Calculated properties

With DFT-LDA, we obtain for a neutral vacant As site (VAs) (site 7 of 7) in Al<sub>3</sub>Ga<sub>4</sub>As<sub>7</sub> [Cm] (28 atoms per supercell) an average displacement of first-nearest-neighbor atoms away from the defect site of -0.262 Å and a maximum host-atom displacement Δr<sub>max</sub> of 0.595 Å. With PBE+D3(BJ), we obtain for neutral interstitial Li (Li<sub>i</sub>) in Si<sub>2</sub>CGe [P-4m2] (32-atom cell, μ<sub>i</sub> = μ<sub>i</sub>(pure element)) (remark: doubtful: it includes the strain energy of another functional's geometry) a defect formation energy of 0.30 eV. Calculations on PtK<sub>2</sub>Si<sub>2</sub>(11-20) [P-3m1] (5.7 Å thick film) with DFT (PBE) yield an electron affinity χ of 2.64 eV. Calculations on the (001) surface of rock-salt TiC [Fm-3m] (13.0 Å film) with MACE-MPA-0 (machine-learned potential) yield a surface formation energy of 2.15 J m⁻². When TiC (Fm-3m) is measured, the mean surface energy is 1.19 J/m² (polycrystal). With r2SCAN+rVV10, we obtain for a free-standing 2D crystal of GeBi<sub>2</sub>Te<sub>4</sub> [R-3m] (layer count 1) a harmonic mean of the directional hole effective masses of 0.638 m_e. With DFT (PBE), we obtain for MnV(110) [Pm-3m] (8.0 Å thick film) (remark: doubtful) an electronic DOS in a window of about ±0.2 eV centered on the Fermi energy of 1.010 states/eV per atom. Calculations on Ni on the Pd site (NiPd) in delta-Al<sub>3</sub>Pd<sub>2</sub> (substituted fraction x = 1/12) with DFT (PBE) yield a ΔE<sub>sub</sub> of 0.51 eV. With r2SCAN meta-GGA, we obtain for Nb<sub>3</sub>TaP<sub>3</sub>N [Pm] a ΔH<sub>f</sub> of -0.96 eV atom⁻¹. With revPBE, we obtain for a neutral vacant S site (VS) (6-fold site) in CrCuS<sub>2</sub> [R3m] (28 atoms per supercell) (remark: doubtful) a computed largest eigenvalue gap in the neighborhood of the Fermi level of 0.456 eV and a computed energy of the lowest unoccupied state relative to the highest occupied state of 0.456 eV. As measured, CrCuS2 (R3m) has a band gap of 0.83 eV (nanostructure, UV-vis-NIR absorption). With DFT (PBE), we obtain for Bi<sub>2</sub>Pt(100) [I4/mmm] (8.5 Å thick film) a work function Φ of 4.32 eV. Calculations on 2H-WS2 [P63/mmc] with rev-vdW-DF2 yield a unit-cell parameter a of 3.170 Å, a lattice parameter c of 12.40 Å, a crystal density of 7.633 g/cm3, an average nearest-neighbor distance of 2.416 Å and an average interlayer spacing of 6.199 Å. When it is measured, a = 3.155, c = 12.35 Å (hexagonal) and the density is 7.51 g/cm³. With DFT (PBE), we obtain for Mo<sub>2</sub>WNb<sub>2</sub>(0001) [R-3m] (13.8 Å thick film) (remark: doubtful: it includes the strain energy of another functional's geometry) a surface formation energy of 3.37 J m⁻². Calculations on NiPS<sub>3</sub> [C2/m] with PBE+D3(BJ) yield a largest local spin magnetic moment μ<sub>spin</sub> of 1.078 Bohr magnetons. Measurements on it find an ordered moment of 1.05 μB (for Ni, by neutron diffraction). With DFT (PBE), we obtain for a neutral N vacancy (site 1 of 8) in Ge3Si3N8 [Pm] (28-atom cell) (remark: doubtful: the moment doesn't fit the electron count, so bands are partly filled on this k-mesh) a net magnetic moment of the simulation cell (spin only) of 0.875 Bohr magnetons and a largest local spin magnetic moment μ<sub>spin</sub> of 0.137 Bohr magnetons. Calculations on a neutral vacant Sn site (VSn) (site 2 of 2) in Sn<sub>3</sub>GeO<sub>8</sub> [Immm] (24-atom cell, μ<sub>i</sub> = μ<sub>i</sub>(pure element)) with PBE+D3 yield a defect formation energy of 10.95 eV. With optB88-vdW, we obtain for In [Im-3m] a computed VBM–CBM gap of 0.00 eV. Experiment gives In (I4/mmm) a band gap of 0 eV (a metal, no gap). With r2SCAN+SOC, we obtain for Sb on the Se site (SbSe) in MoNbS<sub>2</sub>Se<sub>2</sub> [P-6m2] (substituted fraction x = 1/8) an electronic DOS in a window of about ±0.4 eV centered on the Fermi energy of 0.299 states/eV per atom. Calculations on PdIrGe(100) [P4/nmm] (5.7 Å thick film) with RPBE yield an electronic DOS in a window of about ±0.2 eV centered on the Fermi energy of 0.742 states/eV per atom. With DFT (PBE), we obtain for InAs an atomic volume of 30.0 A^3/atom. When it is measured, the volume is 27.79 Å³/atom (diffraction). With MACE-MPA-0 (machine-learned potential), we obtain for RuO<sub>2</sub> [P4<sub>2</sub>/mnm] an atomic volume of 11.0 A^3/atom. Experimentally, it has a volume of 10.45 Å³/atom (diffraction). With DFT (PBE), we obtain for Cl on the C site (ClC) in Nb<sub>5</sub>C<sub>2</sub>N<sub>3</sub> [P-6m2] (substituted fraction x = 1/8) (remark: doubtful: it includes the strain energy of another functional's geometry) a ΔE<sub>sub</sub> of 0.24 eV. With PET-OMat-S (machine-learned potential), we obtain for Al2B4N3P3 [Cm] a ΔH<sub>f</sub> of -0.49 eV atom⁻¹. With PBE+D3, we obtain for SnSi<sub>5</sub>C<sub>6</sub> [R3] a computed largest eigenvalue gap in the neighborhood of the Fermi level of 2.601 eV and a computed energy of the lowest unoccupied state relative to the highest occupied state of 2.601 eV. With PBE+D3(BJ), we obtain for a sheet of LaScTe3 [P3m1] (2 layers) an average nearest-neighbor distance of 2.879 Å, a height difference Δz between the highest and lowest atoms of 18.02 Å and an average interlayer spacing of 10.60 Å.